When Cd3PSb in Cmme, #67 is calculated with PET-OMat-S (machine-learned potential), the bulk modulus is 41 GPa.
We ran HSE06@PBE on hexagonal lanthanum oxysulfide in P-3m1, #164 and found that its calculated band gap is 4.27 eV.
We ran DFT-PBEsol on RbK5Cl6 in C2/m, #12 (biaxially strained by +1.5% in the (100) plane) and found that its calculated smallest direct gap is 4.961 eV.
We ran MACE-MPA-0 (machine-learned potential) on FePdNi2 in R3m (-3% uniaxial strain along [0001]) and found that its volume is 12.4 Å³/atom.
We ran SCAN on half-Heusler MnPtSb (remark: doubtful: it includes the strain energy of another functional's geometry) and found that its energy of formation is -0.66 eV/atom.
We ran DFT (r2SCAN) on Nb3V3GaGe in R3, #146 (remark: doubtful: it includes the strain energy of another functional's geometry) and found that its energy of formation is -0.25 eV/atom.
We ran DFT (LDA) on Ti2Pt2AlP in R3m, #160 and found that its hole mass (harmonic mean over directions) is 0.866 m_e.
When Nb3CrN4 in Imm2, #44 (pressure: 12 GPa) is calculated with DFT (r2SCAN), the calculated band gap is 0.00 eV.
We ran DFT (r2SCAN) on Fe4STe3 in Amm2 (remark: doubtful: it includes the strain energy of another functional's geometry) and found that its energy relative to the Pmm2 structure is -4.07 meV/atom.
When Na2TaNbSe6 in R3, #146 is calculated with DFT (r2SCAN), the hole mass (harmonic mean over directions) is 0.754 m_e.
We ran PET-OMAD-S (machine-learned potential) on w-indium nitride (+0.75% shear deformation between [11-20] and [0001]) (remark: without LO-TO splitting) and found that its top optical phonon is 554 cm-1. When InN (F-43m) is measured, the highest zone-centre phonon is 457 cm⁻¹ (film, Raman scattering).
When InGaPAs in Pmm2, #25 is calculated with PET-OMAD-S (machine-learned potential), the lowest optical phonon at the zone centre (negative if imaginary) is 65.67 cm⁻¹.